yttrium aluminum nitride (YAlN2) [P-6m2, hexagonal]
functional: DFT-PBEsol
mean atomic volume: 13.8 Å³/atom

molybdenum tungsten oxide (MoWO6) [Amm2, orthorhombic], biaxial ε_∥ = -0.8%, (001) plane
functional: DFT-PBE
mean atomic volume: 14.3 Å³/atom

Ta2W3 [Fmmm]
functional: EAM (force field)
mean atomic volume: 16.6 Å³/atom

copper zinc selenide (CuZnSe2) [R3m, rhombohedral], biaxial ε_∥ = +2%, (0001) plane
functional: PET-OMat-S (machine-learned potential)
mean atomic volume: 22.6 Å³/atom

HfSn5N8 [F-43m]
functional: PET-OMAD-S (machine-learned potential)
mean atomic volume: 13.2 Å³/atom

TbP [I4/mmm]
functional: DFT-PBE
mean atomic volume: 23.1 Å³/atom
experiment: TbP (Fm-3m): volume 23.00 Å³/atom (diffraction)

gallium aluminum nitride (Ga2AlN3) [Imm2, orthorhombic], +2% uniaxial strain parallel to [010]
functional: DFT-PBEsol
mean atomic volume: 11.2 Å³/atom

cadmium zinc sulfide (CdZnS2) [P63mc, hexagonal], ordered, space group P3m1, 50% unlike pairs
functional: PET-MAD-S 1.6 (machine-learned potential)
mean atomic volume: 22.4 Å³/atom

zinc blende cupric oxide
functional: DFT (LDA)
mean atomic volume: 10.7 Å³/atom
experiment: CuO (C2/c): volume 10.11 Å³/atom (diffraction)

CsSnIBr2 perovskite [P4/mmm, tetragonal]
functional: DFT (r2SCAN)
mean atomic volume: 42.8 Å³/atom

pyrite-type zinc diselenide, -1% uniaxial strain parallel to [110]
functional: DFT-PBEsol
mean atomic volume: 20.2 Å³/atom

Bi3Te2S [P-3m1]
functional: PBE+D3+SOC
mean atomic volume: 32.2 Å³/atom

cubic perovskite SRO
functional: SevenNet-l3i5 (machine-learned potential)
mean atomic volume: 12.7 Å³/atom
experiment: SrRuO3 (Pnma): volume 12.08 Å³/atom (diffraction)

gallium tantalum selenide (GaTaSe4) [P2/m, monoclinic], -1.5% uniaxial strain parallel to [001]
functional: rev-vdW-DF2
mean atomic volume: 23.7 Å³/atom

Ti3SiS8 [C2/m, monoclinic]
functional: DFT-PBEsol
mean atomic volume: 17.7 Å³/atom

wurtzite gallium phosphide [P63mc, hexagonal], biaxial ε_∥ = -0.75%, (0001) plane
functional: DFT-PBEsol
mean atomic volume: 19.9 Å³/atom
experiment: unstrained GaP (F-43m): volume 20.24 Å³/atom (diffraction)